SrBiO2Cl (Cmcm): calculated and measured properties

Band gap
- calculated, HSE06: 4.51 eV
- calculated, G0W0@r²SCAN: 5.30 eV
- calculated, HSE06+D3: 4.58 eV
- calculated, LDA: 3.23 eV
- calculated, PBE0: 5.23 eV
- calculated, r²SCAN+D3: 3.88 eV
- calculated, r²SCAN: 3.87 eV
- calculated, PBE: 3.46 eV
- calculated, DD-r²SCANH with spin-orbit coupling: 5.31 eV
- calculated, r²SCAN+U: 3.87 eV
- calculated, rev-vdW-DF2: 3.32 eV
- calculated, PBEsol: 3.30 eV
- calculated, r²SCAN+rVV10: 3.84 eV
- calculated, G0W0 with spin-orbit coupling: 4.96 eV
- lab: 3.5 eV (powder)